{"compound": "ordered Ge0.25Si0.75O2", "space_group": "P3", "method": "PBEsol", "volume [Å³ per atom]": 16.3}
{"compound": "Br3 Li1 Nb1", "space_group": "P6_3/mmc", "method": "PBEsol", "volume [Å³ per atom]": 32.0}
{"compound": "ordered W0.75Mo0.25O3", "space_group": "R-3", "system": "-1% isotropic strain within the (11-20) plane", "method": "PET-OMAD-S (machine-learned potential)", "volume [Å³ per atom]": 13.0}
{"compound": "ordered Sn0.5Ge0.5", "space_group": "P2", "method": "GFN1-xTB (tight binding)", "volume [Å³ per atom]": 20.1}
{"compound": "TiSnS3Se", "space_group": "P3m1", "system": "+1.6% biaxial strain in the (0001) plane", "method": "LDA", "volume [Å³ per atom]": 20.7}
{"compound": "akimotoite (MgSiO3)", "space_group": "R-3", "method": "PBE", "volume [Å³ per atom]": 9.0, "expt.": "volume 8.75 Å³/atom (diffraction)"}
{"compound": "AgAu2N", "space_group": "P4/mmm", "system": "+1% biaxial strain in the (001) plane", "method": "PET-OMat-S (machine-learned potential)", "volume [Å³ per atom]": 20.6}
{"compound": "Cd2HgZnSe4", "space_group": "Cm", "method": "Stillinger-Weber (force field)", "volume [Å³ per atom]": 26.5}
{"compound": "TaW", "space_group": "Cmmm", "system": "+1.5% uniaxial strain along [100]", "method": "EAM (force field)", "volume [Å³ per atom]": 16.8}
{"compound": "ordered In0.5Al0.5P", "space_group": "P-4m2", "system": "-1% strain applied along the [110] axis", "method": "PBE", "volume [Å³ per atom]": 23.3}
{"compound": "zinc-blende ScN", "method": "LAK", "volume [Å³ per atom]": 14.9, "expt.": "ScN (Fm-3m): volume 10.94 Å³/atom (diffraction)"}
{"compound": "Pd1 Pt1 Si2", "space_group": "Pmn2_1", "method": "PBE", "volume [Å³ per atom]": 15.2}